Compound, Symmetry, Case, Method, Result, experimental value
SrAl2Si2, P-3m1, +1% uniaxial strain along [0001], DFT-PBEsol, lattice constant a 4.170 Å; lattice constant c 7.402 Å; density 2.945 g/cm³; mean distance to the nearest neighbour 2.646 Å; shortest distance from Al to its first shell of neighbours 2.519 Å; longest distance from Al to its first shell of neighbours 2.592 Å, "unstrained SrAl2Si2 (trigonal CaAl2Si2-type, P-3m1): a = 4.19, c = 7.429 Å (powder XRD)"
RuNiGe2 (ruthenium nickel germanide), #31, under 5 GPa pressure, DFT-r2SCAN, lattice constant a 3.127 Å; lattice constant b 5.561 Å; lattice constant c 6.316 Å; density 9.225 g/cm³; mean distance to the nearest neighbour 2.387 Å; shortest distance from Ni to its first shell of neighbours 2.398 Å, -
ordered W0.25Mo0.75N, #164, (0001) plane strained biaxially by +1.5%, DFT-PBE, lattice constant a 2.898 Å; lattice constant c 11.36 Å; density 10.60 g/cm³; mean distance to the nearest neighbour 2.179 Å; shortest distance from W to its first shell of neighbours 2.224 Å; longest distance from W to its first shell of neighbours 2.224 Å, -
Ga4Se3S, P3m1, P3m1 order with 17% unlike pairs, PBE+D3(BJ), lattice constant a 3.727 Å; lattice constant c 15.70 Å; density 4.817 g/cm³; mean distance to the nearest neighbour 2.436 Å, -